DFT results

r²SCAN+D3(BJ) gives SnGeSe4 in No. 12 a lattice constant a of 13.88 Å, a b of 3.717 Å, a c-axis lattice parameter of 6.442 Å, a crystallographic density D_x of 5.704 g cm⁻³, a mean nearest-neighbour distance of 2.595 Å and a lattice angle β of the conventional cell of 117.3 deg. PBEsol gives SnSi3 in No. 63 ((100) biaxial strain, ε = -2.25%) a lattice constant a of 8.321 Å, a b of 11.27 Å, a c-axis lattice parameter of 3.835 Å, a crystallographic density D_x of 3.749 g cm⁻³, a mean nearest-neighbour distance of 2.403 Å and a shortest bond length from Si to its first coordination sphere of 2.345 Å. PBEsol predicts that CaMg2Sb2 in No. 164 has a lattice constant a of 4.643 Å, a c-axis lattice parameter of 7.460 Å, a crystallographic density D_x of 3.960 g cm⁻³, a mean nearest-neighbour distance of 2.920 Å, a shortest bond length from Mg to its first coordination sphere of 2.843 Å and a first-shell Mg bond distance (max.) of 2.912 Å. When CaMg2Sb2 (P-3m1) is measured, a = 4.66, c = 7.58 Å (CaAl2Si2 type, trigonal, literature diffraction) and the density is 3.95 g/cm³ (Al2CaSi2 type, direct density measurement). r2SCAN predicts that Rb2NaCaF6 in No. 225 (pressurized to 9 GPa) has a lattice constant a of 8.388 Å, a crystallographic density D_x of 3.917 g cm⁻³, a mean nearest-neighbour distance of 2.252 Å, a shortest bond length from Na to its first coordination sphere of 2.066 Å, a first-shell Na bond distance (max.) of 2.066 Å and a change in cell volume of -14.84 %.